First-principles data

Formula, Space group, Case, Method, Result, measured
corundum-type Ti2O3, -, "ε_[11-20] = -1%, uniaxial", DFT-PBE, lattice parameter a 5.103 Å; unit cell dimension c 14.06 Å; mass per unit volume 4.546 g cm⁻³; mean nearest-neighbour distance 2.016 Å; d_min(O–first shell) 2.015 Å; largest O–ligand distance in the first coordination shell 2.082 Å, "unstrained Ti2O3 (D5_1 type (corundum), R-3c): a = 5.14, c = 13.58 Å; unstrained Ti2O3 (corundum, R-3c): density 4.49 g/cm³"
orthorhombic perovskite PbBaO3, -, -, DFT-PBE, lattice parameter a 6.132 Å; unit-cell parameter b 8.678 Å; unit cell dimension c 6.218 Å; mass per unit volume 7.879 g cm⁻³; mean nearest-neighbour distance 2.312 Å; d_min(O–first shell) 2.212 Å, "a = 6.007, b = 8.476, c = 6.063 Å (diffraction, on the paper's own axes); PbBaO3 (perovskite, Pm-3m): density 8.3 g/cm³"
WNbP2Br2, P-6m2, +0.8% biaxial strain in the (0001) plane, rev-vdW-DF2, lattice parameter a 3.295 Å; unit cell dimension c 12.47 Å; mass per unit volume 7.062 g cm⁻³; mean nearest-neighbour distance 2.563 Å; d_min(Br–first shell) 2.665 Å; largest Br–ligand distance in the first coordination shell 2.665 Å, -
Nb5C2N3, "R-3m, no. 166", under 4 GPa, DFT-PBEsol, lattice parameter a 3.100 Å; unit cell dimension c 38.20 Å; mass per unit volume 8.311 g cm⁻³; mean nearest-neighbour distance 2.180 Å; d_min(C–first shell) 2.165 Å; largest C–ligand distance in the first coordination shell 2.167 Å, -